DFT results

With r2SCAN, we obtain for Mn3Ga2O8 (C2/m, No. 12) a shear modulus of 72 GPa and a Young's modulus of 189 GPa. With r2SCAN, we obtain for Sr4H7 (Pm, No. 6) a theoretical band gap of 0.48 eV. With the RPA on the bulk modulus (on r2SCAN's orbitals), we obtain for Sr3AsP2 (P-62m, No. 189) a bulk modulus by the RPA of 46 GPa. With r2SCAN, we obtain for Ba2Cu2O3 (C2/m, No. 12) a bulk modulus of 52 GPa. With the RPA on the volume (on r2SCAN's orbitals), we obtain for ordered Rb0.5Li0.5Cl (Cmcm, No. 63) a volume by the RPA of 25.90 Å³ per atom. Calculations on MnNi4Al3 (R-3m, No. 166) with r2SCAN yield a formation energy of -0.58 eV per atom. Calculations on Hf2NiP (P21/m, No. 11) with r2SCAN yield a density of 11.53 g/cm³, an energy above competing phases of -54 meV/atom, a cohesive energy of 6.23 eV/atom and a states at Fermi level of 0.51 per eV per atom. Experimentally, Y2SiO5 (C2/c) has a formation enthalpy of -2868 kJ/mol (high-temperature drop solution calorimetry). Calculations on X2 phase YSO with PBE0 yield a formation energy of -3.53 eV per atom. Calculations on LaAsSe3 (Pna21, No. 33) with r2SCAN yield a net magnetic moment of 0.00 μB per atom. With r2SCAN, we obtain for Th2C2Sb (C2/m, No. 12) a bulk modulus of 102 GPa. With diffusion Monte Carlo on cohesion (with LDA's fixed nodes, against r2SCAN), we obtain for Ba2Zr7O16 (R-3) a correction by diffusion Monte Carlo to the cohesive energy of 0.09 eV per atom. With r2SCAN, we obtain for the (101) MoNi4As2 surface (P42/mnm, No. 136) (non-spin-polarized) a surface energy of 1.09 J/m². With r2SCAN+rVV10, we obtain for TlIn3Bi4 (P-43m, No. 215) (non-spin-polarized) a formation energy of 0.04 eV per atom. With LDA, we obtain for the (10-13) surface of ScAuGe (P63mc) a surface energy of 1.50 J/m². Calculations on LiGe3SbTe5 (R3m, No. 160) with HSE06 yield a theoretical least direct gap of 1.17 eV and a theoretical band gap with spin-orbit coupling of 0.72 eV. Calculations on Sc4TaN5 (I4/m, No. 87) (double counting: following, bands: r2scan, kelvin: 600) with r2SCAN+DMFT at 600 K, paramagnetic yield a paramagnet's gap by DMFT of 0.0 eV, a mass enhancement by DMFT of 1.03, an electronic heat capacity coefficient γ by DMFT, per formula unit of 4.9 mJ/(mol K²), a lasting local moment by DMFT of 0.07 μB and an instantaneous local moment by DMFT of 1.497 μB.